PBEsol+D3 gives La-site Sr in a sheet of LaTlI (1-in-8 replacement) a calculated highest occupied to lowest unoccupied eigenvalue gap of 0.000 eV.

PET-MAD-S 1.6 (machine-learned potential) gives marrite (AgPbAsS3) a mean atomic volume of 24.0 Å³/atom. Measurements on it find a volume of 22.90 Å³/atom (diffraction).

vdW-DF2 gives Zr4AsN2S(11-20) (P-6m2, No. 187) (5.1 Å thick film) an E_vac − EF of 3.94 eV.

r²SCAN gives a neutral Pt-on-Cu antisite defect in Pt2CuAl (I4/mmm, No. 139) (supercell of 32 atoms) an average outward relaxation of the first-neighbor shell around the defect of 0.034 Å and a largest host-atom relaxation distance of 0.084 Å.

MS1 predicts that CaSiSeO6 (P312) has a calculated Eg of 3.98 eV.

mBJ gives YScTa2O8 (P2) (remark: doubtful) a hole effective mass (harmonic mean over directions) of 3.382 mₑ.

GGA-PBEsol gives Pt7Ni4 (P-1) a net magnetic moment μ of 0.43 μB per atom.

PBEsol+D4 predicts that a sheet of NpSe3 (P21/m) (1 layer) has a mean density of states in a window of roughly ±0.2 eV centred on EF of 1.609 states/eV per atom, a spin polarization near EF of 100 % and a maximum local spin moment of 3.180 Bohr magnetons.

vdW-DF gives a neutral Ba-on-Ir antisite defect in BaIr2Ga9 (P6/mmm, No. 191) (supercell size: 24 atoms, reference: pure elements) (remark: doubtful: it includes the strain energy of another functional's geometry) an E_form of 9.93 eV.

PET-MAD-S 1.6 (machine-learned potential) predicts that Na3CaTa4N8 (R-3m) has a G_VRH of 116.6 GPa, a Young's modulus (Voigt–Reuss–Hill average) of 283.2 GPa, an elastic stiffness constant C11 of 426.5 GPa, an elastic stiffness constant C12 of 101.4 GPa, an elastic stiffness constant C13 of 58.42 GPa and an elastic stiffness constant C33 of 255.3 GPa.

GGA-PBEsol predicts that a neutral In monovacancy (site 2 of 2) in In2Al3BAs6 (Cm, No. 8) (supercell of 36 atoms) has a calculated largest Eg near the Fermi energy of 0.302 eV and a calculated highest occupied to lowest unoccupied eigenvalue gap of 0.000 eV.

r2SCAN+rVV10 predicts that Co2AgCu(11-20) (R3m, No. 160) (6.5 Å thick film) (remark: doubtful: it includes the strain energy of another functional's geometry) has an E_surf of 1.81 J/m^2.

optB88-vdW predicts that a two-dimensional (2D) nanosheet of platinum diselenide (PtSe2) (R-3m, No. 166) (layer number N = 1) (remark: doubtful: it includes the strain energy of another functional's geometry) has a heat of formation of -0.24 eV per atom.

DFT-LDA gives RhCoCuAl3 (Amm2, No. 38) a mean density of states in a window of roughly ±0.2 eV centred on EF of 0.510 states/eV per atom.

MEAM (force field) predicts that MnNiFe6Co6 (Amm2, No. 38) has a mean atomic volume of 11.4 Å³/atom.

r²SCAN predicts that a neutral Te monovacancy (site 2 of 5) in ordered Cd0.2Zn0.8Te (Cm, No. 8) (supercell size: 30 atoms, reference: pure elements) has an E_form of 2.61 eV.

TASK predicts that a two-dimensional (2D) nanosheet of SrPb2O2Cl2 (C2/m, No. 12) (layer number N = 1) has an electron affinity χ of 1.65 eV.

r²SCAN predicts that KLi2F3 (I4/mmm, No. 139) has a mean atomic volume of 11.4 Å³/atom.

DFT-LDA gives Li2CdTl (F-43m, No. 216) a mean density of states in a window of roughly ±0.2 eV centred on EF of 0.251 states/eV per atom and a mean Fermi speed of 11.06 10⁵ m/s.

r2SCAN+rVV10 gives a neutral W monovacancy (next to 3 S and 3 Te) in WMoSTe3 (P3m1, No. 156) (supercell size: 48 atoms, reference: pure elements) an E_form of 3.08 eV.

DFT-LDA predicts that Ru5Rh3Co4 (P3m1) has a mean density of states in a window of roughly ±0.4 eV centred on EF of 1.081 states/eV per atom, a spin polarization near EF of -9.71 % and a maximum local spin moment of 1.703 Bohr magnetons.

WC gives a (001)-oriented slab of Ti2Rh3 (ca. 8 Å thick, outermost rhodium exchanged for cobalt) a mean density of states in a window of roughly ±0.2 eV centred on EF of 0.771 states/eV per atom, a spin polarization near EF of 43.10 % and a maximum local spin moment of 0.549 Bohr magnetons.

BEEF-vdW gives a neutral C interstitial in V5Co (Cmmm) (36-atom cell) a mean density of states in a window of roughly ±0.4 eV centred on EF of 1.103 states/eV per atom.

r²SCAN gives the (001) surface of CdHgTe2 (Pnma) (18.0 Å film) (remark: doubtful: it includes the strain energy of another functional's geometry) an E_surf of 0.03 J/m^2.